Simulation summary

scandium aluminum nitride ScAlN2 (space group R-3m); PBEsol; ε_s: 31.4
Zn2SSe (space group P3m1); PBE; ε_s: 9.9
Mg2SSe (space group P3m1), at 1 GPa; PBE; ε_s: 7.0
cristobalite-like BPO4, +1.6% biaxial strain in the (001) plane, other dimensions held; PBEsol; ε_s: 4.9
zirconium platinum silicide ZrPtSi (space group F-43m); PBE; ε_s: 20.4
marcasite FeS2; PBE (remark: doubtful); ε_s: 26.1; vs experiment: FeS2 (Pa-3): static permittivity 24.11
magnesium cadmium zinc oxide Mg4CdZnO6 (space group P2/m), at 16 GPa; PBEsol; ε_s: 11.7
WSSe (space group P-6m2), at 4.5 GPa; PBE+D3(BJ); ε_s: 13.6
zinc-blende AlP (space group F-43m); PBE+D3; ε_s: 10.3; vs experiment: static permittivity 9.8 (zincblende, 298 K)
Li2ZrTeO6 (space group R3), +1.6% biaxial strain in the (0001) plane; PBE; ε_s: 25.6
calcite-type InBO3, -1% biaxial strain in the (0001) plane; PBEsol; ε_s: 10.0
ZrGe4SiN8 (space group R3m); PBEsol; ε_s: 17.7